At the LDA level, Cd2SiS4 (I-42m, No. 121) (+2% uniaxial strain along [100]) shows a volume of 23.2 Å³/atom. According to SevenNet-0 (machine-learned potential), RuTiK2F6 (Fm-3m, No. 225) has a volume of 15.4 Å³/atom. According to r2SCAN+rVV10, WCrV (I4mm, No. 107) has a volume of 13.3 Å³/atom. At the AM05 level, AlB2N3 (P3m1) (at 3 GPa) shows a volume of 7.3 Å³/atom. At the PET-OMAD-S (machine-learned potential) level, La2CP3 (Imm2, No. 44) shows a volume of 19.7 Å³/atom. According to PBEsol, MgCdZnO3 (P-3m1) (-2% uniaxial strain along [0001]) has a volume of 10.5 Å³/atom. According to PBEsol, InLi2I3 (P-4m2, No. 115) (at 4 GPa) has a volume of 28.0 Å³/atom. According to r2SCAN, cuprite (dicopper oxide) (-3% uniaxial strain along [110]) has a volume of 12.7 Å³/atom. In the lab, unstrained Cu2O (Pn-3m) shows a volume of 12.97 Å³/atom (diffraction). At the PBEsol level, L12 InAg3 (-0.5% uniaxial strain along [111]) (remark: doubtful: the k-mesh, or the interpolation on it, may be too coarse) shows a volume of 17.7 Å³/atom. Experiment gives unstrained InAg3 (Pm-3m) a volume of 17.79 Å³/atom (diffraction). According to PET-OMat-S (machine-learned potential), GdB6 (Pm-3m) has a volume of 9.9 Å³/atom. In experiments on it, the volume is 9.93 Å³/atom (diffraction). At the PBEsol level, RuIr3 (P-6m2) shows a volume of 13.9 Å³/atom. At the r2SCAN+rVV10 level, GeSb2Se4 (R-3m) (-2.25% uniaxial strain along [0001]) shows a volume of 25.3 Å³/atom. At the r2SCAN+rVV10 level, Co2SrGeP (I4mm, No. 107) shows a volume of 16.9 Å³/atom. According to PBEsol, ScGaAu2O6 (P2/m) has a volume of 12.1 Å³/atom. According to PET-OMat-S+D3(BJ) (machine-learned potential), Zr3N4 (Fd-3m) has a volume of 13.5 Å³/atom. As measured, Zr3N4 (I-43d) has a volume of 10.94 Å³/atom (diffraction). According to WC, lonsdaleite-type elemental tin (-0.5% biaxial strain in the (0001) plane) has a volume of 35.2 Å³/atom. In experiments on unstrained Sn (I41/amd), the volume is 27.05 Å³/atom (diffraction). According to HISS, TaNbRu4Ni2 (I4/mmm) has a volume of 13.4 Å³/atom. At the SevenNet-l3i5 (machine-learned potential) level, TlNb8 (Fmmm, No. 69) shows a volume of 18.8 Å³/atom. According to HSE06, TiAgCl6 (P-1) (remark: doubtful: it relaxed to a cell whose proportions differ from the given one's by over 8%) has a volume of 29.4 Å³/atom. According to r2SCAN, ScLa4 (R-3m, No. 166) (at 2 GPa) has a volume of 32.0 Å³/atom. According to HSE06, SnNa2GeTe4 (Fmm2, No. 42) has a volume of 37.4 Å³/atom. According to PBEsol, Sn3Rh3Zr3Li2Na (Imm2, No. 44) has a volume of 16.8 Å³/atom. According to BEEF-vdW, BiSrO3 (R-3, No. 148) has a volume of 16.4 Å³/atom. When BiSrO3 (P21/c) is measured, the volume is 15.38 Å³/atom (diffraction). According to PET-OMAD-S (machine-learned potential), LaCuO2 (R-3m, No. 166) (remark: doubtful: it relaxed to a cell whose proportions differ from the given one's by over 8%) has a volume of 13.4 Å³/atom. According to PBEsol, Au3AgCa4P4 (Imm2, No. 44) has a volume of 20.2 Å³/atom. According to r2SCAN, Ba2NI (P63/mmc, No. 194) (at 0.5 GPa) has a volume of 31.6 Å³/atom. At the r2SCAN level, Al2Ga3N2As3 (R3m, No. 160) shows a volume of 17.9 Å³/atom. At the PET-OMat-S (machine-learned potential) level, CuNiGe3O8 (Cm) shows a volume of 10.7 Å³/atom. At the r2SCAN+SOC level, SnPtZn (F-43m, No. 216) shows a volume of 19.5 Å³/atom. According to HSEsol, In2Zr3Si (P4/mmm, No. 123) has a volume of 19.9 Å³/atom. According to PBEsol, AlSc3Mg2O8 (R-3m, No. 166) has a volume of 11.3 Å³/atom. At the PET-MAD-S 1.6 (machine-learned potential) level, wurtzite cadmium(II) selenide (+1.5% uniaxial strain along [11-20]) shows a volume of 29.0 Å³/atom. In experiments on unstrained CdSe (P63mc), the volume is 28.05 Å³/atom (diffraction).